Simulation summary

According to DFT-r2SCAN, L10 NiFe (P4/mmm) (+0.5% biaxial strain in the (001) plane) has a calculated band-gap energy of 0.00 eV.
According to DFT-r2SCAN, Ni3CuSn2 (P-6m2) has a calculated band-gap energy of 0.00 eV.
At the DFT-PBEsol level, Mn3InC (Pm-3m) (spins ferromagnetic) shows a calculated band-gap energy of 0.00 eV.
According to rSCAN, HfNF (F-43m) has a calculated band-gap energy of 4.41 eV.
According to HSE06@PBE, GeSi4C5 (I-4) (on the lattice of SnSi4C5) has a calculated band-gap energy of 2.39 eV.
At the DFT-PBE level, MnPt3O8 (C2/m) (+1.5% biaxial strain in the (001) plane) (remark: doubtful: the gap is so narrow that the bands may be crossed or inverted) shows a calculated band-gap energy of 0.02 eV.
At the SCAN level, NiPdGeSi (Pmm2) shows a calculated band-gap energy of 0.00 eV.
According to DFT (LDA), CdSe (P-6m2) has a calculated band-gap energy of 0.00 eV. As measured, CdSe (phase not stated) has a band gap of 1.74 eV (bulk, direct).
At the HSE06@PBE level, SnSi5C6 (P3m1) (-2.4% isotropic strain within the (0001) plane) shows a calculated band-gap energy of 1.46 eV.
At the DFT-HSE06 level, InSc2YN4 (Pmm2) (-1% isotropic strain within the (001) plane) shows a calculated band-gap energy of 1.76 eV.
According to DFT-PBEsol, Zn3LaSi2 (P6/mmm) has a calculated band-gap energy of 0.00 eV.
At the DFT-PBE level, HfTi2MoO8 (Cmmm) shows a calculated band-gap energy of 0.00 eV.
At the DFT-PBEsol level, NaH (Fm-3m) shows a calculated band-gap energy of 3.56 eV.
At the HSE06@PBE level, aluminum nitride (Fm-3m) (-1% isotropic strain within the (001) plane) shows a calculated band-gap energy of 5.78 eV. In experiments on unstrained AlN (wurtzite, P63mc), the band gap is 6.2 eV (298 K).
According to rSCAN, tetragonal bismuth oxychloride (external pressure of 2 GPa) has a calculated band-gap energy of 3.07 eV. In the lab, BiOCl (tetragonal, P4/nmm) at ambient pressure shows a band gap of 3.2 eV.
According to GW (G0W0@PBE), aluminum hydride (R-3c) (-0.75% isotropic strain within the (10-10) plane) has a calculated band-gap energy of 4.62 eV. Measurements on unstrained AlH3 (R-3c) find an optical gap of 3.72 eV (powder, UV-vis diffuse reflectance absorption edge).
At the DFT-PBE level, Ti2CaBaO6 (Pmm2) (+1.5% strain applied along the [010] axis) shows a calculated band-gap energy of 2.02 eV.
According to DFT (LDA), MgZnSe2 (R3m) (+0.75% biaxial strain in the (0001) plane) has a calculated band-gap energy of 1.53 eV.
According to WC, wurtzite copper(I) iodide (+0.8% strain applied along the [0001] axis) has a calculated band-gap energy of 1.14 eV. In the lab, unstrained CuI (F-43m) shows a band gap of 2.95 eV (298 K).
At the HSEsol level, Ba2LuNbO6 (Fm-3m) shows a calculated band-gap energy of 4.33 eV.
At the HSE06@PBE level, GeSi7C8 (P3m1) (+1.5% [1-100]/[0001] shear strain) shows a calculated band-gap energy of 2.87 eV.
At the DFT (LDA) level, GaCaLi (P-6m2) (-0.8% isotropic strain within the (0001) plane) shows a calculated band-gap energy of 0.00 eV.
According to DFT-PBE, a 2D sheet of WMoNb2S8 (remark: doubtful: the gap is so narrow that the bands may be crossed or inverted) has a calculated band-gap energy of 0.04 eV.
At the GW (G0W0@PBE) level, GeSnC2 (P-6m2) shows a calculated band-gap energy of 1.43 eV.